DFT results

With r2SCAN, we obtain for Ba2NbO6Ti (Fm-3m, No. 225) a mean atomic volume of 13 Å^3/atom. Calculations on F3KOTe (P21, No. 4) with r2SCAN yield a mean atomic volume of 19 Å^3/atom. Measurements on F3KOTe (P21) find a volume of 20.70 Å³/atom (diffraction).